DFT results

[PBEsol] YTaAl(100) slab in P4/nmm, 4.1 Å slab: density of states within about 0.2 eV of the Fermi level = 1.087 states/eV per atom
[LDA] HfNi4Al3 in P4/mmm, Pb_Al (site 3 of 3), 1/12 substitution: density of states within about 0.4 eV of the Fermi level = 0.532 states/eV per atom
[PBEsol] Ti3Fe8Al in P3m1, Al_Fe (q = 0) (site 2 of 4), 36-atom simulation cell, with respect to the elemental phases (remark: doubtful): formation energy = 0.1 eV
[r²SCAN+SOC] K3WS4 in I-43m, (001) surface, 11.4 Å film: work function = 3.2 eV
[HSE06] Ti2Bi in I4/mmm, Pb_Bi, 1/10 substitution: density of states within about 0.4 eV of the Fermi level = 0.745 states/eV per atom
[r2SCAN] Sc8Te(10-10) slab in P-62m, 7.2 Å slab: work function = 3.4 eV
[OFR2] Lu2GeTe in I-42d: computed band gap = 0.5 eV
[HSE06] Ga4NP2As(010) slab in Cm, 7.4 Å slab: electron affinity = 3.6 eV
[PBEsol] scheelite-type NaReO4: formation energy = -1.8 eV/atom; vs experiment: formation enthalpy = -249.4 kcal/mol (298 K)
[r2SCAN] LaRh4In6(001) slab in I-42m, 14.9 Å slab: work function = 4.1 eV
[mTASK] rutile GeO2, B_Ge, with 25% boron: computed widest gap near the Fermi level = 2.937 eV, computed gap between filled and empty levels = 0.000 eV; vs experiment: undoped GeO2 (rutile, P42/mnm): band gap = 4.68 eV
[HSE06] ScTaFe4 in F-43m: density of states within about 0.4 eV of the Fermi level = 0.313 states/eV per atom, spin polarisation near the Fermi level = 52.41 %, largest spin moment on one atom = 2.920 μB; vs experiment: ScTaFe4 (alloy, P63/mmc): ordered moment = 0.32 μB (for Fe, 1.5 K, neutron powder diffraction)
[r2SCAN] HfPdCuGa in F-43m: lattice constant a = 6.271 Å
[rev-vdW-DF2] ordered GeTe0.75Se0.25 in Pm-3m: shear modulus (Hill average) = 42.93 GPa, Young's modulus (Hill average) = 101.1 GPa, highest zone-centre vibration of the computed cell = 92.71 cm⁻¹, Poisson's ratio (Hill average) = 0.177, longitudinal speed of sound in a polycrystal = 4.250 km/s, transverse speed of sound in a polycrystal = 2.662 km/s
[PBEsol] Ru3PtNi2(100) slab in Pmma, 3.7 Å slab: surface energy = 2.7 J/m2
[HSE06] orthorhombic SrCuO2, Y_Sr, 1/8 substitution (remark: doubtful: it includes the strain energy of another functional's geometry): substitution energy = -1.8 eV
[GFN1-xTB (tight binding)] InGa5Al2N2P6 in Cm (remark: doubtful: it includes the strain energy of another functional's geometry): energy of mixing from Ga3AlNP3 and In3AlNP3 in the R3m structure = -23.49 meV/atom
[EAM (force field)] MoCo2(10-10) slab in P63/mmc, 4.0 Å slab: surface energy = 2.2 J/m2
[r²SCAN+D3(BJ)] GaTaO4 in I41md, Nb_Ta, 1/8 substitution: computed widest gap near the Fermi level = 2.823 eV, computed gap between filled and empty levels = 2.823 eV; vs experiment: undoped GaTaO4 (P2/c): band gap = 4.61 eV (powder, diffuse reflectance)
[LDA] Y4CN in Imma: computed band gap = 0.0 eV
[PBEsol] NiPtAl in Pnma: density of states within about 0.4 eV of the Fermi level = 0.565 states/eV per atom, energy of mixing from Ni2Al and Pt2Al in the Pnma structure = -44.10 meV/atom
[r2SCAN] MgHOF in Pnma, N_O, 1/8 substitution: substitution energy = 5.3 eV
[r²SCAN+D3(BJ)-ATM] ordered SrS0.8Se0.2 in C2/m: hole mass (harmonic mean over directions) = 0.550 m_e
[r2SCAN] Y2Co2Ga in P4/mbm, neutral Ga-on-Co antisite, 30-atom cell: density of states within about 0.4 eV of the Fermi level = 0.762 states/eV per atom, spin polarisation near the Fermi level = -28.70 %, net spin moment of the cell = 9.969 μB, largest spin moment on one atom = 1.438 μB